Na2Te (Fm-3m)
functional: DFT-r2SCAN
remark: doubtful: it includes the strain energy of another functional's geometry
formation energy from the elements: -1.11 eV/atom
measured: formation enthalpy -84 kcal/mol (298 K)

Mo1 N2 Nb1 (Pmm2, #25)
functional: r2SCAN+D3(BJ)-ATM
formation energy from the elements: -0.93 eV/atom

Zn4SSeTe2 (Amm2)
functional: WC
remark: doubtful: it includes the strain energy of another functional's geometry
formation energy from the elements: -0.52 eV/atom

Ca1 Cu3 Zn2 (Cmmm, #65)
functional: revPBE
remark: doubtful: it includes the strain energy of another functional's geometry
formation energy from the elements: -0.16 eV/atom

C14 zirconium dialuminide
functional: DFT (LDA)
remark: doubtful: it includes the strain energy of another functional's geometry
formation energy from the elements: -0.57 eV/atom
measured: formation enthalpy -162 kJ/mol, or -0.5597 eV/atom (Knudsen effusion)

Ge3 Si2 Sn1 (P3m1, #156)
functional: DFT (LDA)
remark: doubtful: it includes the strain energy of another functional's geometry
formation energy from the elements: 0.08 eV/atom

Cd1 Mg2 O4 Zn1 (Pmm2, #25)
functional: PBEsol+D3(BJ)
remark: doubtful: it includes the strain energy of another functional's geometry
formation energy from the elements: -2.00 eV/atom

O8 Si1 Sn3 (P2/m, #10)
functional: MACE-MPA-0 (machine-learned potential)
formation energy from the elements: -1.97 eV/atom